{"compound": "tetragonal PbSnSeTe", "space_group": "P4/mmm, No. 123", "method": "GGA-PBEsol", "lattice constant a [Å]": 4.406, "lattice constant c [Å]": 6.199, "density [g/cm³]": 7.346, "mean distance to the nearest neighbour [Å]": 3.100, "shortest distance from Sn to its first shell of neighbours [Å]": 3.100, "longest distance from Sn to its first shell of neighbours [Å]": 3.116}
{"compound": "tetragonal Ga2AlP3", "space_group": "I-4m2, No. 119", "system": "under biaxial strain of -0.75% in the (001) plane", "method": "GFN1-xTB (tight binding)", "lowest optical phonon at the zone centre (negative if imaginary) [cm⁻¹]": 86.88}
{"compound": "Bi2Sb4Se3Te6", "system": "sheet, +4% biaxial strain in its plane", "method": "GGA-PBE", "ionization energy [eV]": 5.33}
{"compound": "monoclinic WTi2SnS8", "space_group": "C2/m, No. 12", "system": "uniaxial [001] strain of -2%", "method": "GGA-PBE", "longest distance from Ti to its first shell of neighbours [Å]": 2.462, "mean transverse strain [%]": 0.389}
{"compound": "Ca3TiCBi2", "space_group": "P-6m2", "method": "r²SCAN", "density of states within about 0.4 eV of the Fermi level [states/eV per atom]": 0.578}
{"compound": "AuCl", "system": "sheet, -1% biaxial strain in its plane", "method": "SCAN", "electron affinity [eV]": 3.21}
{"compound": "In2Te3", "space_group": "Immm", "method": "PET-OMat-S (machine-learned potential)", "remark": "doubtful: it includes the strain energy of another functional's geometry", "formation energy [eV per atom]": -0.23, "expt.": "In2Te3 (F-43m): formation enthalpy = -47 kcal/mol (298 K)"}
{"compound": "rhombohedral AgTaO3", "space_group": "R-3c, No. 167", "system": "uniaxial [1-100] strain of +4.5%", "method": "GGA-PBEsol", "volume [Å³ per atom]": 12.0, "expt.": "unstrained AgTaO3 (R3c): volume = 12.10 Å³/atom (diffraction)"}
{"compound": "rhombohedral Ru2Co2NiSi10", "space_group": "R3m, No. 160", "method": "GGA-PBE", "volume [Å³ per atom]": 13.8}
{"compound": "tetragonal K4Cd2CS2", "space_group": "P4/mmm, No. 123", "method": "DFT-LDA", "remark": "doubtful: it includes the strain energy of another functional's geometry", "formation energy [eV per atom]": -0.09}
{"compound": "tetragonal RbSrBr2I", "space_group": "P4/mmm, No. 123", "method": "PBE+D3(BJ)", "electron effective mass [electron masses]": 0.37}
{"compound": "trigonal TiNb3C2N2", "space_group": "P3m1, No. 156", "system": "under biaxial strain of +1% in the (0001) plane", "method": "GGA-PBE", "density of states within about 0.4 eV of the Fermi level [states/eV per atom]": 0.537, "energy relative to the unstrained cell [meV/atom]": 4.163, "mean in-plane stress, positive in tension [GPa]": 6.054}